DFT results

rev-vdW-DF2 run on rhombohedral Zr2Si3C4Ge (space group R3m) finished: formation energy per atom = -0.04 eV per atom
rev-vdW-DF2 run on rhombohedral Pb6SiC3 (space group R3m) finished: V/N = 22.5 Å³/atom
GGA-PBEsol run on rhombohedral TiSn3S8 (space group R-3m), +0.75% (0001) biaxial strain finished: E(ε) − E(0) = 0.578 meV atom⁻¹, mean in-plane normal stress in the tension-positive convention = 0.652 GPa
GGA-PBEsol run on orthorhombic ZnPbZr2S6 (space group Pmm2) finished: directionally averaged hole effective mass (harmonic mean) = 0.740 m_e
PET-OMAD-S (machine-learned potential) run on tetragonal In2Ga2Al3P7 (space group I-4m2) finished: V/N = 21.7 Å³/atom
r²SCAN run on rhombohedral B2CS (space group R3m) finished: me* = 0.36 m_e
r²SCAN run on hexagonal CdCePd (space group P-62m) finished: density of states within about 0.2 eV of the Fermi energy = 1.318 states/eV per atom, spin polarisation near the Fermi level = 46.52 %, maximum site-projected spin moment = 0.849 Bohr magnetons
GGA-PBE run on monoclinic Ba4FeNiO8 (space group Pc), +2.25% (001) biaxial strain finished: V/N = 17.5 Å³/atom
MACE-MPA-0 (machine-learned potential) run on InGaN2 (space group Cm) finished: formation energy per atom = -0.21 eV per atom
r²SCAN run on trigonal InAlN2 (space group P3m1), uniaxial [0001] strain of +3%, laterally clamped finished: calculated minimum direct band gap = 0.816 eV [experimental value: Al0.5In0.5N (alloy, wurtzite, P63mc): optical gap = 2.56 eV (film, sputtered on sapphire, degenerate n-type 10^20-10^21 cm-3, Burstein-Moss shifted)]
GGA-PBE run on tetragonal GeBiSbSe4 (space group I-4m2) finished: formation energy per atom = -0.19 eV per atom
LDA run on Ni2Cu3Al3 (space group C2/m), +3% biaxial strain in the (010) plane finished: density of states within about 0.2 eV of the Fermi energy = 0.322 states/eV per atom, E(ε) − E(0) = 11.89 meV atom⁻¹, mean in-plane normal stress in the tension-positive convention = 4.732 GPa
MACE-MPA-0 (machine-learned potential) run on orthorhombic W2MoN3 (space group Amm2), -1.5% (010) biaxial strain finished: E(ε) − E(0) = 12.00 meV atom⁻¹, mean in-plane normal stress in the tension-positive convention = -13.20 GPa
AM05 run on hexagonal InGaBiCl (space group P63mc) (remark: doubtful: the gap is so narrow that the bands may be crossed or inverted) finished: calculated bandgap energy = 0.12 eV
GGA-PBEsol run on orthorhombic Pb4HfZrSn2O12 (space group Amm2), +1% equibiaxial strain in (100), other strain components zero (remark: doubtful) finished: me* = 0.47 m_e
r²SCAN run on cubic perovskite CaVO3, 12 GPa (remark: doubtful) finished: net magnetization = 0.15 Bohr magnetons per atom
r²SCAN run on trigonal CaMg2Bi2 (space group P-3m1) finished: lowest q = 0 optical phonon frequency ν_opt (minus sign if imaginary) = 58.69 cm⁻¹
LDA run on hexagonal TaWTe4 (space group P-6m2), -3% (0001) biaxial strain finished: calculated bandgap energy = 0.00 eV
LDA run on NiAs-type vanadium phosphide (space group P63/mmc) finished: density of states within about 0.2 eV of the Fermi energy = 0.611 states/eV per atom, average vF = 2.523 10⁵ m/s
LDA run on monoclinic ZnTiTeO6 (space group Cm) finished: mass density = 5.462 g cm⁻³, average nearest-neighbor distance = 1.856 Å, unit-cell parameter a = 9.589 Å, lattice parameter b = 3.746 Å, length of lattice vector c = 6.347 Å, conventional-cell β = 116.1 °
r²SCAN run on Ga2InN3 (space group R3), +1.6% uniaxial strain along [0001], other dimensions held finished: average nearest-neighbor distance = 1.990 Å, shortest Ga–neighbor distance in the first coordination shell = 1.931 Å, maximum first-shell Ga–neighbour separation r_max = 2.054 Å
GGA-PBEsol run on W5Co2MnNi2 (space group P4/mmm) finished: formation energy per atom = 0.21 eV per atom
WC run on BaHfS3 (space group P4mm) finished: me* = 0.21 m_e
GLLB-SC run on Zn4Se3Te (space group P3m1) finished: calculated bandgap energy = 1.15 eV
SevenNet-l3i5 (machine-learned potential) run on orthorhombic Ti2TaNbAl12 (space group Pmmm) finished: bulk modulus B = 124 GPa
GGA-PBE run on cubic Ta4Fe2C (space group Fd-3m) finished: formation energy per atom = -0.36 eV per atom
r²SCAN run on fcc cobalt, FM finished: density of states within about 0.4 eV of the Fermi energy = 0.725 states/eV per atom, spin polarisation near the Fermi level = -65.36 %, maximum site-projected spin moment = 1.874 Bohr magnetons [experimental value: Co (cubic close-packed (fcc), nanocrystalline, Fm-3m): ordered moment = 1.8 μB (film, 21.6 nm, for Co, 300 K, SQUID magnetometry)]
GGA-PBEsol run on trigonal Ge2Si9C (space group P3m1), +1.6% equibiaxial strain in (0001), other strain components zero finished: calculated bandgap energy = 0.00 eV
r²SCAN+rVV10 run on Mg3Cd (space group Pm-3m), on the lattice of Mg3Tm finished: stiffness matrix element C44 = 11.49 GPa, Poisson's ratio from the Hill-averaged bulk and shear moduli = 0.282, isotropic aggregate VP = 3.259 km/s, S-wave velocity of the polycrystalline material = 1.795 km/s, Debye temperature from elastic constants = 202.2 K [experimental value: unstrained Mg3Cd (P63/mmc): Debye temperature = 290 K (calorimetric, low-temperature limit)]
GGA-PBEsol run on AuIn2 (space group Fm-3m) finished: bulk modulus B = 71 GPa
SevenNet-l3i5+D3(BJ) (machine-learned potential) run on orthorhombic Sc2CO5 (space group Imm2) finished: V/N = 11.6 Å³/atom
GGA-PBEsol run on trigonal InBSb2 (space group P3m1), 4.5 GPa finished: unit-cell parameter a = 3.892 Å, length of lattice vector c = 7.138 Å, mass density = 6.545 g cm⁻³, average nearest-neighbor distance = 2.382 Å, shortest Sb–neighbor distance in the first coordination shell = 2.243 Å, maximum first-shell Sb–neighbour separation r_max = 2.340 Å